Crystal, Symmetry, Case, Functional, Volume [A^3/atom], experiment
Y2LaP3, P-3m1, -, r2SCAN+rVV10, 24, -
zinc-blende GeSi, F-43m, no spin, r²SCAN, 21, -
Mg2BaSb2, P-3m1, -, HSEsol, 32, volume = 31.92 Å³/atom (diffraction)
SnCr2O5, Cmcm, -, r2SCAN+U+rVV10, 12, -
HfCuO3, P6_3/mmc, -, r²SCAN, 13, -
Pd3Mn2Mg, Pmmm, -, r²SCAN, 15, -
rock-salt SnSe, -, -, vdW-DF3-opt2, 27, volume = 27.27 Å³/atom (diffraction)
ScPdTe2Br, C2/m, ISPIN = 1, r2SCAN+rVV10, 28, -
Ge2TeS6, C2221, -, r2SCAN+rVV10, 28, -
Cr3Ti3Ge2Si, P-62m, -, r²SCAN, 15, -
Nb4B3C2, Cmcm, -, r²SCAN, 11, volume = 10.55 Å³/atom (diffraction)
grumiplucite (HgBi2S4), C2/m, -, r2SCAN+rVV10, 25, volume = 25.32 Å³/atom (diffraction)
LiAsN2, I-42d, -, r²SCAN, 11, -
ScPt2Sn, Fm-3m, -, r²SCAN, 18, volume = 17.28 Å³/atom (diffraction)
MnC6S, Amm2, -, r2SCAN+rVV10, 13, -
AlOsFe2, P4/nmm, -, r²SCAN, 13, -